First-principles data

Task: estimate the HSE result for GeHf₃Sn₂N₈ (Pm, no. 6).
Answer: calculated band gap Eg 2.17 eV

Q: What does WC give for NiMnP (P-62m, no. 189)?
A: The near-Fermi-level density of states (DOS, window half-width ≈ 0.4 eV) is 0.625 states/eV per atom, the spin polarization near the Fermi level is -49.26 % and the maximum site-projected spin moment is 2.373 μ_B.

Task: estimate the rev-vdW-DF2 result for a neutral V_Mo center (site 1 of 3) in Mo₃TiS₄Se₄ (Pmm2, no. 25) (supercell size: 24 atoms, reference: pure elements).
Answer: formation energy E_f 2.74 eV

Q: What does GGA-PBEsol give for GeSi3C3Sn (R3m)?
A: The lattice parameter a is 3.346 angstrom, the c lattice constant is 34.23 angstrom, the crystal density is 4.677 g/cc, the mean nearest-neighbour distance is 1.955 angstrom and the smallest interatomic separation is 1.862 angstrom.

Task: estimate the r²SCAN result for the (0001) surface of quartz (silica) (P3₂21, no. 154) (18.4 Å thick) (remark: doubtful: it includes the strain energy of another functional's geometry).
Answer: E_surf 2.51 J/m2
When SiO2 (quartz, P3121) is measured, the mean surface energy is 0.78 J/m² (powder).

Task: estimate the r²SCAN result for a N_S center in ordered W₀.₅Mo₀.₅OS (P-6m2, no. 187) (1 out of 8).
Answer: near-Fermi-level density of states (DOS, window half-width ≈ 0.4 eV) 0.188 states/eV per atom

Q: What does vdW-DF give for the (0001) surface of trivanadium tetrasulfide (V₃S₄) (P6₃/m, no. 176) (8.0 Å thick) (remark: doubtful: it includes the strain energy of another functional's geometry)?
A: The E_surf is 0.96 J/m2.

Q: What does GGA-PBE give for hexagonal SnNi₃ (remark: doubtful: it includes the strain energy of another functional's geometry)?
A: The formation energy per atom is -0.15 eV/atom.
When it is measured, the formation enthalpy is -24.6 kcal/mol (MgCd3 type, 298 K).

Q: What does GGA-PBEsol give for ordered Al₀.₂₅Ga₀.₇₅Sb (P-43m, no. 215)?
A: The V/N is 28.7 Å3/atom.

Task: estimate the MACE-MPA-0 (machine-learned potential) result for Sn₂Ni₃Ag₂ (Cm, no. 8).
Answer: lowest zone-center optical phonon frequency (negative if imaginary) 55.44 cm-1

Task: estimate the LDA result for a neutral Nᵢ center in Al₇Ni (C2/m, no. 12) (32 atoms per supercell).
Answer: near-Fermi-level density of states (DOS, window half-width ≈ 0.4 eV) 0.358 states/eV per atom

Q: What does BLYP+D3(BJ) give for a B_C center in SnSi₂CGe₂ (P3m1, no. 156) (1 out of 4) (remark: doubtful: it includes the strain energy of another functional's geometry)?
A: The energy of substitution is -0.65 eV.

Q: What does revPBE give for the (010) surface of Sb4Se3Te3 (C2/m) (6.2 Å film)?
A: The calculated band gap Eg is 0.00 eV.
Experimentally, bulk Sb2Se1.5Te1.5 (alloy) has an optical gap of 0.09 eV (optical properties).

Task: estimate the GGA-PBEsol result for β-lithium gallate(1 0 0) (10.8 Å thick).
Answer: IP 5.73 eV

Q: What does LDA give for AlZnSc₂(1 1 0) (Fm-3m, no. 225) (9.4 Å thick) (remark: doubtful: it includes the strain energy of another functional's geometry)?
A: The E_surf is 1.57 J/m2.

Task: estimate the GGA-PBEsol result for the (11-20) surface of sodium yttrium sulfide (NaYS₂) (R-3m, no. 166) (5.9 Å thick).
Answer: electron affinity 2.90 eV

Q: What does vdW-DF2 give for a freestanding sheet of CrBiS₂Br₂ (Pmm2, no. 25) (1L) (remark: doubtful)?
A: The work function φ is 6.43 eV.

Q: What does GGA-PBE give for bcc niobium(0 0 1) (21.5 Å thick)?
A: The near-Fermi-level density of states (DOS, window half-width ≈ 0.2 eV) is 1.347 states/eV per atom.

Q: What does GGA-PBE give for a Sb_Si center (next to 2 C) in Si₄CGe₃ (Amm2, no. 38) (1 out of 16)?
A: The near-Fermi-level density of states (DOS, window half-width ≈ 0.4 eV) is 0.143 states/eV per atom.

Q: What does GGA-PBEsol give for AlV₃ (Pm-3n, no. 223)?
A: The lattice parameter a is 4.764 angstrom.
In the lab, AlV3 (Pm-3n) shows a = 4.83 Å (X-ray powder diffraction).

Task: estimate the revPBE result for the (11-20) surface of dinickel germanide (Ni₂Ge) (P6₃/mmc, no. 194) (7.9 Å thick).
Answer: E_surf 1.29 J/m2

Q: What does PBE+D3(BJ) give for a freestanding sheet of MoSeTe (P6₃mc, no. 186) (number of layers: 5)?
A: The calculated band gap Eg is 0.00 eV.

Task: estimate the bond-order (force field) result for ordered CdTe₀.₇₅Se₀.₂₅ (P-43m, no. 215).
Answer: maximum phonon frequency at Γ (simulation cell) 204.4 cm-1 and CdSe–CdTe mixing energy (F-43m endmembers as reference) 9.449 meV per atom

Task: estimate the GGA-PBEsol result for BiAlSc₂O₆ (R3, no. 146).
Answer: B0 163 GPa